At the rigid-ion Morse (force field) level, ZnSnO₃ (zinc metastannate) (#12) (-1.5% uniaxial strain along [001]) shows a strain-induced change in total energy of 1.034 meV/atom and a σ_uniaxial (tensile > 0) of -1.780 GPa. According to GW (G₀W₀@PBEsol), NiSi3P4 (I-42m) has a calculated direct gap Eg,dir of 0.760 eV. According to DFT (PBE), ordered In₀.₅Ga₀.₅P (#156) has a unit-cell parameter a of 4.041 angstrom, a cell parameter along the c axis of 6.674 angstrom, a density of 4.338 g/cm^3 and an average nearest-neighbor distance ⟨dNN⟩ of 2.437 angstrom. At the DFT (PBE) level, Ge3Si3N8 (C2) (-2.4% uniaxial strain along [001]) (remark: doubtful) shows a hole effective mass mh* harmonically averaged over directions of 1.349 m_e. At the DFT (PBEsol) level, ordered CdS₀.₅Se₀.₅ (#31) shows a total energy with respect to the Pmc21-ordered phase of 1.586 meV/atom. According to AM05, antifluorite rubidium sulphide (#225) (at 6 GPa) has a calculated direct gap Eg,dir of 3.276 eV. At the revTPSS level, ordered Ge₀.₀₆₂₅Si₀.₉₃₇₅ (#38) (remark: doubtful) shows an average electron effective mass of 0.26 m_e. According to LDA (VWN), Ag (elemental silver) has a D(E) averaged from about 0.2 eV below to about 0.2 eV above EF of 0.276 states/eV per atom and an average electron speed at the Fermi level of 13.88 10⁵ m/s. According to DFT (PBEsol), LiSe₂Ti (#164) (on the lattice of LiTiS2) has an average nearest-neighbor distance ⟨dNN⟩ of 2.488 angstrom and an avg. NN distance at the Se site (6 neighbors) of 2.493 angstrom. At the DFT (PBEsol) level, Mg3MnO4 (Pm-3m) (+2% biaxial strain in the (001) plane, other dimensions held) (remark: doubtful) shows a calculated band gap of 0.93 eV. According to DFT (PBE), ordered Sn₀.₅Ge₁.₅SiN₄ (#6) (+1% biaxial strain in the (010) plane, other dimensions held) has a strain-induced change in total energy of 3.020 meV/atom and an average in-plane stress (σxx + σyy)/2 (tensile > 0) of 4.020 GPa. When unstrained CuSn (P63/mmc) is measured, the volume is 19.33 Å³/atom (diffraction). According to DFT (PBEsol), NiAs-type CuSn (-1.5% uniaxial strain along [0001]) has a cell volume per atom of 18.2 Å^3/atom. According to DFT (PBE), MoSnTe₄ (#156) has a calculated band gap of 0.00 eV. At the DFT (PBE) level, NaOH (sodium hydroxide) (#57) (+0.75% biaxial strain in the (010) plane) shows a hole effective mass mh* harmonically averaged over directions of 1.387 m_e. According to DFT (PBE), GeSiO4 (F-43m) (remark: doubtful) has a cell volume per atom of 19.2 Å^3/atom. At the DFT (PBEsol) level, PdSe (P42/mmc) shows a Debye temperature ΘD from the average sound velocity of 157.0 K. At the DFT (PBEsol) level, monoclinic tungstic oxide (#14) (+1% biaxial strain in the (001) plane) (remark: doubtful) shows a hole effective mass mh* harmonically averaged over directions of 1.733 m_e. According to DFT (PBEsol), ordered SrZr₀.₅Ti₀.₅O₃ (#124) (+1% biaxial strain in the (001) plane) has a unit-cell parameter a of 5.662 angstrom, a cell parameter along the c axis of 8.097 angstrom, a density of 5.251 g/cm^3, an average nearest-neighbor distance ⟨dNN⟩ of 2.114 angstrom, a d_min(Sr–first shell) of 2.617 angstrom and a d_max from Sr to its first coordination shell of 3.099 angstrom. In experiments on BeCl2 (Ibam), the volume is 22.58 Å³/atom (diffraction). According to PBE+D3(BJ), SiS2-type beryllium chloride has a cell volume per atom of 22.0 Å^3/atom. At the MACE-MPA-0 (machine-learned potential) level, ordered Zr₀.₁₂₅Ti₀.₈₇₅N (#10) shows a formation enthalpy of -1.75 eV per atom. At the PBE0 level, CdMnSe2 (Cm) shows a largest on-site spin moment of 4.330 μB. At the PET-OMat-S (machine-learned potential) level, CoPtRuTa (#99) shows a cell volume per atom of 14.7 Å^3/atom. At the r²SCAN+rVV10 level, ordered NbAs₀.₅P₀.₅ (#8) shows a calculated band gap of 0.00 eV. At the HSE06@PBE level, ordered Ba₀.₅Sr₀.₅Mg₂As₂ (#164) shows a calculated band gap of 1.76 eV. At the DFT (PBE) level, HfMo₂N₄W (#10) (+4.5% shear strain between [010] and [100]) shows a D(E) averaged from about 0.2 eV below to about 0.2 eV above EF of 0.451 states/eV per atom, a strain-induced change in total energy of 9.514 meV/atom and a shear stress component of 6.380 GPa. At the TPSS level, ordered Hf₁.₅Zr₀.₅N (#38) (+2.4% uniaxial strain along [001]) shows a D(E) averaged from about 0.2 eV below to about 0.2 eV above EF of 0.429 states/eV per atom. At the DFT (PBEsol) level, AlGaInO₆Sc (#146) shows a cell volume per atom of 10.6 Å^3/atom. At the PBE0@PBE level, Ba₂CdGe₂O₇ (#113) (on the lattice of Ba2ZnGe2O7) shows a calculated band gap of 5.60 eV. According to DFT (PBEsol), Cu₅Na₃O₄ (#8) has a density of 4.575 g/cm^3, an average nearest-neighbor distance ⟨dNN⟩ of 1.939 angstrom, a unit-cell parameter a of 5.720 angstrom, a lattice constant b of 6.030 angstrom, a cell parameter along the c axis of 9.523 angstrom and a conventional-cell β of 95.14 deg. According to DFT (PBE), MnP-type tungsten phosphide (at 3 GPa) has a D(E) averaged from about 0.2 eV below to about 0.2 eV above EF of 0.408 states/eV per atom. At the DFT (PBEsol) level, a two-dimensional crystal of Mo₃S₄Te₂ (-1.6% uniaxial strain along a shortest lattice vector) shows an in-plane transverse strain of 0.337 %. Experimentally, unstrained SiC (6H, P63mc) has a hole mass of 1 m_e. According to GFN1-xTB (tight binding), 21R-silicon carbide (#160) (+3.6% biaxial strain in the (0001) plane) has a hole effective mass mh* harmonically averaged over directions of 0.765 m_e.